Calculated properties

Cd3Hg2Te5 [R3m], +2% biaxial strain in the (100) plane, other dimensions held by GGA-PBE => average nearest-neighbor distance 2.901 angstrom, shortest Cd–neighbor distance in the first coordination shell 2.898 angstrom, largest Cd–ligand distance in the first coordination shell 2.915 angstrom
NiMo [P2/m, #10], with the lattice vectors of NiFe by GGA-PBE => calculated band-gap energy 0.00 eV
Ga5AlP6 [Pm] by HSE06@PBE => calculated band-gap energy 2.25 eV
MgZn4O5 [R3m], -1.5% biaxial strain in the (0001) plane by PET-OMAD-S (machine-learned potential) => energy difference ΔE with respect to the unstrained lattice 4.018 meV atom⁻¹, average in-plane stress (tensile positive) -3.628 GPa
ordered Cd0.5Hg0.25Zn0.25Se [P3m1, #156] by r²SCAN+rVV10 => calculated band-gap energy 0.50 eV
ordered Si0.625Ge0.375 [P-43m, #215], +2.4% (111) biaxial strain by GLLB-SC => harmonic mean of the directional hole effective masses 0.175 m_e
ordered CoPtSi0.5Ge0.5 [P3m1, #156] by GGA-PBEsol => DOS near EF (about ±0.2 eV) 0.677 states/eV per atom, spin polarisation in the vicinity of the Fermi level -36.40 %, maximum local spin moment 0.764 μ_B
Cd2HgSeTe2 [I-4m2, #119] by revPBE+D3(BJ) => lowest zone-center optical phonon frequency (negative if imaginary) 11.91 cm⁻¹
ordered MgSe0.25Te0.75 [P-4m2, #115] by GGA-PBEsol (remark: without LO-TO splitting) => top zone-centre optical mode 291 cm⁻¹
PbHgSe2, 2D sheet, isotropic in-plane strain of +1.5% by r²SCAN (remark: without LO-TO splitting) => top zone-centre optical mode 155 cm⁻¹
ordered V5Sn1.5Si1.5 [P-62m, #189] by SevenNet-0 (machine-learned potential) => lowest zone-center optical phonon frequency (negative if imaginary) 56.22 cm⁻¹
ordered BiSbSe1.5Te1.5 [R3m, #160] by MACE-MPA-0+D3(BJ) (machine-learned potential) => mean atomic volume 30.1 Å³/atom
Ru4HfNbSi4 [P4/mmm] by PET-OMat-S (machine-learned potential) => elastic stiffness c44 45.60 GPa, polycrystalline Poisson's ratio ν (Hill average) 0.361, longitudinal sound speed in the polycrystalline material 5.699 km s⁻¹, speed of sound (shear waves, polycrystal) 2.661 km s⁻¹, Debye temperature (elastic) 359.1 K
ordered Mg0.5Cd0.5SnO3 [R3, #146], -1% (0001) biaxial strain by HSE06@PBE => calculated band-gap energy 3.21 eV
ordered Mg0.5Zn0.5O [P4/mmm, #123], -4.5% uniaxial deformation along [100], cell otherwise fixed by HSE06@PBE => calculated smallest direct gap 4.815 eV [lab value: Mg0.5Zn0.5O (alloy, P63mc): band gap 4.5 eV (film)]
Ga8P5N2Sb [R3m, #160] by PET-OMAD-S (machine-learned potential) => E_f -0.20 eV atom⁻¹
ordered W0.5Mo0.5S0.75Te1.25 [Pm, #6], +1.5% strain applied along the [100] axis by r²SCAN+D3(BJ) => mean atomic volume 23.2 Å³/atom
CdGa2SnO6 [P-3m1, #164] by PBE+D3(BJ) => E_f -1.57 eV atom⁻¹
ordered Ta0.75Nb0.25NO [Cm, #8], -2% (100) biaxial strain by r²SCAN => largest Nb–ligand distance in the first coordination shell 2.261 angstrom, lattice strain Δd/d0 of the (100) planes 2.240 %
Pd2Ag [Cmcm, #63], at p = 8 GPa by GGA-PBE => DOS near EF (about ±0.2 eV) 0.856 states/eV per atom
Na4SiCO6 [C2] by WC (remark: doubtful) => harmonic mean of the directional hole effective masses 5.138 m_e
TaN [P63mc] by r²SCAN => DOS near EF (about ±0.2 eV) 0.172 states/eV per atom, ⟨vF⟩ 2.561 10⁵ m/s
ZrNiSi4 [R-3m] by r²SCAN (remark: doubtful: it includes the strain energy of another functional's geometry) => E_f -0.40 eV atom⁻¹
TiTaO4 [I-4m2, #119], +3% strain applied along the [100] axis by DFT-LDA => net spin moment 0.08 Bohr magnetons per atom
TaGe [P63/mmc, #194], P = 4 GPa, initial structure type NiAs by PET-OMAD-S (machine-learned potential) => enthalpy relative to the zinc-blende phase -1452 meV atom⁻¹
Y4PO4I [C2/m] by GGA-PBEsol (remark: doubtful: the gap is so narrow that the bands may be inverted) => average electron effective mass 1.93 m_e
SnSiGe2 [P-4m2] by DFT-LDA (remark: doubtful: so small a gap may close between the k-points) => calculated band-gap energy 0.02 eV
tongbaite (Cr3C2) by MACE-MPA-0 (machine-learned potential) => E_f -0.17 eV atom⁻¹ [lab value: formation enthalpy -87.8 kJ/mol (orthorhombic, 298 K)]
AuAg3In [R3m, #160], -1.5% (0001) biaxial strain by GGA-PBEsol (remark: doubtful) => energy difference ΔE with respect to the unstrained lattice 4.356 meV atom⁻¹
HfSSe [P3m1, #156], -3.6% (0001) biaxial strain by PBE+D3(BJ) => mean atomic volume 21.5 Å³/atom
HfSn2Se6, 2D sheet, isotropic in-plane strain of -0.75% by GGA-PBEsol => energy difference ΔE with respect to the unstrained lattice 1.316 meV atom⁻¹, avg. in-plane σ2D (tension > 0) -0.604 N/m
Cr2In [I4/mmm, #139] by r²SCAN => mean atomic volume 14.3 Å³/atom